Simulation summary

| formula | symmetry | case | method | remark | result | observed |
|---|---|---|---|---|---|---|
| chalcopyrite AgAlSe2 | I-42d | - | DFT (PBEsol) | - | lattice constant a 5.908 Å; lattice constant c 11.04 Å; density 5.049 g/cm³; mean distance to the nearest neighbour 2.455 Å; mean distance from Se to its 4 nearest neighbours 2.507 Å | a = 5.968, c = 10.77 Å (chalcopyrite, 298 K), density = 5.07 g/cm³ (chalcopyrite, X-ray) |
| Rh | - | - | DFT (PBEsol) | - | volume 13.5 Å³ per atom | volume = 13.75 Å³/atom (diffraction) |
| Pt3PdGe4 | Pm | - | DFT (PBEsol) | - | density 12.66 g/cm³; mean distance to the nearest neighbour 2.486 Å; lattice constant a 5.737 Å; lattice constant b 3.673 Å; lattice constant c 6.111 Å; β of the conventional cell 90.07 ° | - |
| MnBi2Te4 | - | 2D slab, parallel bilayer, Te-on-Te stacking | r²SCAN+rVV10 | - | electron affinity 4.02 eV | - |
| Ca2TeSe | P4/mmm | 1/1 superlattice | PBE+rVV10L | doubtful | electron effective mass 0.35 electron masses | - |
| cubic perovskite CsCdBr3 | Pm-3m | - | DFT (PBEsol) | - | formation energy -1.37 eV per atom | CsCdBr3 (P63/mmc): formation enthalpy = -743 kJ/mol, or -1.54 eV/atom (powder, 298.1 K, solution calorimetry) |
| CdZn3Se2Te2 | P3m1 | - | B3LYP | - | calculated band gap 1.15 eV | - |
| LaRhAs | I41md | - | LAK | - | calculated band gap 0.00 eV | - |
| GeSc2Se2Te2 | - | 2D slab, parallel-stacked bilayer, Se on top of Ge | HSE06 hybrid DFT | doubtful: the step to a band edge, which was taken from another method's bands, may not hold here | calculated band gap 0.00 eV | - |
| GaAlSb2 | P-4m2 | - | DFT (PBE) | doubtful | electron effective mass 0.03 electron masses | - |
| Zn2AsBr | - | 2D slab, bilayer, one layer rotated by 180°, Br directly above Br | PBE+D3(BJ) | doubtful | work function 4.19 eV | - |
| KTlTeCl6 | R-3m | 2 + 2 superlattice | DFT (PBE) | - | hole mass (harmonic mean over directions) 2.015 m_e | - |
| Ta2CN | P-62m | 1/1 superlattice | DFT (PBE) | - | density of states within about 0.4 eV of the Fermi level 0.345 states/eV per atom | - |
| Bi2SeTe2 | - | 2D slab, bilayer, 180° twist, Te on top of Se | DFT-LDA | doubtful | electron affinity 5.41 eV | - |
| Zr2CN | P-3m1 | 1/1 superlattice | optB88-vdW | - | density of states within about 0.4 eV of the Fermi level 0.335 states/eV per atom | - |
| Y2Al2SiGe | Amm2 | 1/1 superlattice | PET-OMAD-S (machine-learned potential) | - | formation energy -0.70 eV per atom | - |
| Ge4S2TeSe | Pm | 1/1 superlattice | LAK | doubtful: the gap is so narrow that the bands may be inverted | electron effective mass 0.20 electron masses | - |
| Nb2AsP | Imm2 | - | DFT (PBEsol) | - | lattice constant a 3.354 Å; lattice constant b 3.403 Å; lattice constant c 11.45 Å; density 7.415 g/cm³; mean distance to the nearest neighbour 2.541 Å; mean distance from Nb to its 6 nearest neighbours 2.565 Å | - |
| TiReS2Te2 | P3m1 | - | r²SCAN+rVV10 | - | density of states within about 0.4 eV of the Fermi level 0.730 states/eV per atom | - |
| ScAlO3 | Pm-3m | - | SevenNet-l3i5 (machine-learned potential) | - | shear modulus (Hill average) 111.6 GPa; Young's modulus (Hill average) 286.1 GPa; elastic constant C11 353.2 GPa; elastic constant C12 151.3 GPa; elastic constant C44 119.4 GPa; highest zone-centre vibration of the computed cell 816.2 cm⁻¹ | ScAlO3 (perovskite, Pnma): shear modulus = 140 GPa (isotropic aggregate value) |
| SnZnSe2 | - | 2D slab | PBE+D3(BJ) | - | lattice constant a 3.994 Å; mean distance to the nearest neighbour 2.564 Å; height between the outermost atoms 4.902 Å | - |
| Cd2MgZnTe4 | P2221 | 2/2 superlattice | DFT (PBEsol) | - | formation energy -0.49 eV per atom | - |
| ZrTiS4 | P-3m1 | - | rev-vdW-DF2 | - | calculated band gap 0.21 eV | - |
| GeSb2Te4 | - | 2D slab, bilayer, one layer rotated by 180°, Te directly above Te | rev-vdW-DF2 | - | lattice constant a 4.238 Å; mean distance to the nearest neighbour 2.980 Å; height between the outermost atoms 26.17 Å; spacing of the two layers' centres 15.05 Å | - |
| TiMoSe2S2 | P3m1 | 4/4 superlattice | GFN1-xTB (tight binding) | doubtful: it relaxed to a cell whose proportions differ from the given one's by over 8% | volume 18.6 Å³ per atom | - |
| FeCoPt4Ni2 | Pmmm | 2/2 superlattice | DFT (PBEsol) | - | volume 13.0 Å³ per atom | - |
| Ag2InSn | P2/m | 1 + 1 superlattice | DFT (PBEsol) | - | density of states within about 0.4 eV of the Fermi level 0.338 states/eV per atom | - |
| Mg2ZnCuO4 | P-6m2 | 1/1 superlattice | SevenNet-0 (machine-learned potential) | - | shear modulus (Hill average) 33.08 GPa; Young's modulus (Hill average) 91.59 GPa; elastic constant C11 153.6 GPa; elastic constant C12 130.4 GPa; elastic constant C13 101.1 GPa; elastic constant C33 218.8 GPa | - |
| Al2AsP | R3m | 1 + 1 superlattice | SevenNet-0 (machine-learned potential) | - | formation energy -0.57 eV per atom | - |
| AgPt | P3m1 | 4/4 superlattice | DFT (PBE) | - | volume 16.5 Å³ per atom | - |
| Ni4PtGeSi2 | Pmm2 | 2/2 superlattice | DFT (PBE) | - | volume 12.5 Å³ per atom | - |
| AlGaN2 | P3m1 | 1 + 1 superlattice | PET-OMat-S (machine-learned potential) | - | volume 11.2 Å³ per atom | - |